Simulation summary

Compound; Symmetry; System; expt.; Functional; Remark; Calculated energy band gap [eV]
manganese monogermanide; P2_13, cubic; spins parallel; MnGe (P213): band gap = 0 eV (a metal, no gap); rMGGAC; -; 0.0
NbPt3; Pm-3m; +1.5% uniaxial strain along [001], other dimensions held; -; HSE06; -; 0.0
NaLa2TlSe3S; C2/m; C2/m order with 42% unlike pairs; -; HSE06; -; 2.1
CH6BF4N3; R3m; -; optical gap = 6.42 eV (UV transmission cut-off edge); HISS; -; 8.3
HfNbGe2; P-6m2; at 5 GPa; -; r²SCAN; -; 0.0
Y2CF2; P-3m1, trigonal; -; -; LDA; -; 1.0
La5As4Bi; I4/mmm, tetragonal; -1% uniaxial strain along [110]; -; WC; -; 0.0
LaAlF6 (lanthanum aluminum fluoride); Fm-3m, cubic; -2% uniaxial strain along [110]; -; HSE06; -; 9.3
ScTi3N4 (scandium titanium nitride); P6_3/mmc, hexagonal; -; -; HSE06; -; 0.0
2H delafossite YCuO2; -; +2.4% biaxial strain in the (10-10) plane; unstrained YCuO2 (phase not stated): optical gap = 3.5 eV; PBEsol; -; 2.5
Hf3SiC; Cmcm, orthorhombic; -; -; PBEsol; -; 0.0
LiY2RuO6 (lithium yttrium ruthenium oxide); C2/m, monoclinic; at 5 GPa; -; WC; -; 0.0
BaSr3O8 (barium strontium oxide); Fmmm, orthorhombic; -3% uniaxial strain along [001], other dimensions held; -; HSE06; -; 4.2
Sc4SSe5; C2/m, monoclinic; -; -; HSE06; doubtful; 0.4
intermetallic MnFe3Pd3Ni; Pmm2, orthorhombic; -; -; mBEEF; -; 0.0
V4S2Te3Se3; Pm, monoclinic; -; -; HSE06; -; 0.0